Computed values

Crystal & Space group & Theory & MLIP-relaxed volume (no DFT relaxation) [Å³/atom] & MLIP formation energy (MLIP-relaxed structure, no DFT relaxation) [eV/atom] & Energy relative to competing phases from a machine-learning potential, on a geometry optimized with the potential but not with DFT [meV atom⁻¹] & lab value \\
\hline
rhombohedral LiNa$_{2}$C$_{16}$Te & R$\bar{3}$m, #166 & a learned potential, on a structure that the potential relaxed and DFT didn't & 12.20 & -0.142 & 38 & - \\
HfTaZnB6 & P-6m2 & a learned potential, on a structure that the potential relaxed and DFT didn't & 9.33 & -0.483 & 128 & - \\
Sc3ZnC2 & P63/mmc & a learned potential, on a structure that the potential relaxed and DFT didn't & 16.10 & -0.462 & 121 & - \\
cubic AlZr$_{3}$ & Pm$\bar{3}$n, #223 & a learned potential, on a structure that the potential relaxed and DFT didn't & 20.95 & -0.238 & 58 & AlZr3 (Pm-3m): volume 21.18 Å³/atom (diffraction) \\
hexagonal Nb$_{3}$MgN$_{4}$ & P6$_{3}$/mmc, #194 & a learned potential, on a structure that the potential relaxed and DFT didn't & 10.44 & -1.228 & 69 & - \\
BeIn4ON4 & Cmc21 & a learned potential, on a structure that the potential relaxed and DFT didn't & 13.88 & -0.494 & 164 & - \\
monoclinic ScSrSb$_{2}$ & P2$_{1}$/c, #14 & a learned potential, on a structure that the potential relaxed and DFT didn't & 30.78 & -1.005 & 88 & - \\
trigonal Al$_{2}$Pt$_{2}$ZnO$_{5}$HF & P3m1, #156 & a learned potential, on a structure that the potential relaxed and DFT didn't & 9.90 & -2.061 & 148 & - \\